Calculated properties

zirconium(IV) molybdate (space group C2/c) (-1.6% [010] uniaxial strain) was studied in GGA-PBEsol, where its volume per atom equals 12.8 A^3/atom. Experiment gives unstrained ZrMo2O8 (C2/c) a volume of 13.00 Å³/atom (diffraction).
ZnScCd2 (space group F-43m) was studied in PET-OMat-S (machine-learned potential), where its volume per atom equals 19.8 A^3/atom.
Within r²SCAN, AgNaF2 (space group P63/mmc) is found to have a volume per atom of 13.1 A^3/atom.
As4SiS8 (space group F-43m) was studied in r2SCAN+D4, where its volume per atom equals 21.8 A^3/atom.